Computed values

* Pb2RuTaO6 (space group P4/mmm): GGA-PBE average volume per atom 13 A^3/atom
* monoclinic GeSi<sub>2</sub>O<sub>6</sub> (space group C2): GGA-PBEsol average volume per atom 13 A^3/atom
* rhombohedral Si<sub>3</sub>C (space group R3m), -2% [0001] uniaxial strain: GGA-PBE average volume per atom 15 A^3/atom
* orthorhombic BAl<sub>3</sub>Sb<sub>4</sub> (space group Amm2): GGA-PBEsol average volume per atom 26 A^3/atom
* Zr3AlN (space group Cmcm): GGA-PBE average volume per atom 18 A^3/atom
* Sc3Si2N3O4 (space group I-4m2), at 5 GPa: r²SCAN average volume per atom 9 A^3/atom
* orthorhombic In<sub>2</sub>Ga<sub>3</sub>P<sub>4</sub>As (space group Imm2): PET-OMat-S+D3(BJ) (machine-learned potential) average volume per atom 23 A^3/atom
* gray Se: r2SCAN+D3(BJ) average volume per atom 27 A^3/atom; vs expt.: volume 26.10 Å³/atom (diffraction)